Ti in Fm-3m
functional: revPBE
elastic stiffness constant C44: 58.79 GPa

GaSBr in Pmmn, -3.6% uniaxial strain along [010]
functional: revPBE+D3
energy difference ΔE with respect to the unstrained lattice: 5.996 meV/atom
uniaxial stress (+ tensile, − compressive): -2.247 GPa

PdFeCo3Ni3 in No. 99
functional: PET-OMat-S (machine-learned potential)
bulk modulus K: 183 GPa

α-Sr3P2O8 in R-3m, +2% uniaxial strain along [11-20], other dimensions held
functional: LAK
calculated electronic band gap: 6.3 eV

TiMn3P4O16 in No. 6
functional: PBE+U
average volume per atom: 12 A^3/atom

MgSnGe2O4 in I4mm, at 1 GPa
functional: DFT (LDA)
average volume per atom: 15 A^3/atom

VN in No. 189
functional: DFT-PBEsol
average volume per atom: 9 A^3/atom
experiment: VN (Fm-3m): volume = 8.82 Å³/atom (293 K, diffraction)

Ta2Al3C4 in No. 194, pressurized to 5 GPa
functional: DFT-PBEsol
average volume per atom: 11 A^3/atom

ScGaN2 in No. 166
functional: DFT-PBEsol
mass per unit volume: 5.770 g/cm³
avg. NN distance r_NN: 2.162 Å
cell length a: 3.105 Å
unit cell dimension c: 14.75 Å
⟨d⟩ from the Ga site to its 6 NNs: 2.149 Å

In3AlN4 in No. 6, -1.5% equibiaxial strain in (100)
functional: DFT-r2SCAN
average volume per atom: 14 A^3/atom

SnMoS2Se2 in No. 156
functional: r²SCAN+rVV10
near-Fermi-level density of states (DOS, window half-width ≈ 0.2 eV): 0.195 states/eV per atom

TiTa3Co8 in P-4m2
functional: DFT-PBEsol
average volume per atom: 12 A^3/atom

MoReS4, 2D sheet, -0.8% equibiaxial in-plane strain
functional: DFT (LDA)
vacuum work function: 4.7 eV

cubic Sr2NiWO6
functional: DFT-PBE
maximum atom-resolved spin moment: 1.730 μB
experiment: Sr2NiWO6 (tetragonal B-site ordered double perovskite, I4/m): ordered moment = 1.9 μB (for Ni, 1.5 K, neutron powder diffraction)

MnGa4O7 in Cmcm
functional: DFT-r2SCAN
maximum atom-resolved spin moment: 4.560 μB

NbPtSSe3 in P3m1
functional: r²SCAN+D3(BJ)
ΔE_f: -0.7 eV per atom

Ca4Al6O13 in I-43m, -3% biaxial strain in the (001) plane
functional: HSE06@PBE
calculated E_g^dir: 5.561 eV

LuNbO4 in No. 115
functional: DFT-PBE
orientationally averaged effective hole mass (harmonic average): 1.540 m0

CdSnMgO3 in No. 99
functional: PBE+D3(BJ)
average volume per atom: 14 A^3/atom

BiNbO4 in Cmmm
functional: DFT-PBEsol
speed of sound (shear waves, polycrystal): 2.908 km/s
Debye temperature (elastic): 403.0 K

VZr in No. 221
functional: DFT-r2SCAN
near-Fermi-level density of states (DOS, window half-width ≈ 0.4 eV): 0.578 states/eV per atom
maximum atom-resolved spin moment: 2.523 μB

HfO2 in No. 12, -1.6% equibiaxial strain in (100)
functional: vdW-DF2
average volume per atom: 15 A^3/atom
experiment: unstrained HfO2 (P21/c): volume = 11.53 Å³/atom (diffraction)

VSnS4 in No. 10
functional: DFT-HSE06
remark: not the ground state
maximum atom-resolved spin moment: 1.149 μB

Ge4SSe2Te in No. 47
functional: DFT (LDA)
remark: doubtful: it includes the strain energy of another functional's geometry
ΔE_f: -0.2 eV per atom

MgZn3Se4 in R-3m
functional: DFT-PBE
remark: doubtful
near-Fermi-level density of states (DOS, window half-width ≈ 0.2 eV): 0.162 states/eV per atom

CuAu-ordered GaAlN2 in P-4m2, +1% biaxial strain in the (001) plane
functional: MACE-MPA-0+D3(BJ) (machine-learned potential)
remark: without LO-TO splitting
ω_max(Γ): 698 cm-1

KScZr2O6 in No. 123
functional: DFT-PBE
ΔE_f: -2.9 eV per atom

AuNiBi2 in No. 164
functional: vdW-DF-C09
bulk modulus K: 94 GPa

ScAl2B5N8 in Cm
functional: PET-OMAD-S (machine-learned potential)
average volume per atom: 8 A^3/atom

MgPb2Se2Te in Imm2, -1.5% biaxial strain in the (010) plane
functional: DFT-PBEsol
maximum first-shell bond length around lead: 3.197 Å
strain perpendicular to the (010) plane: 0.347 %

PbB2SiO6 in No. 148
functional: MACE-MPA-0 (machine-learned potential)
remark: without LO-TO splitting
ω_max(Γ): 1196 cm-1

Cu2S in No. 224
functional: PET-MAD-S 1.6 (machine-learned potential)
remark: without LO-TO splitting
ω_max(Γ): 426 cm-1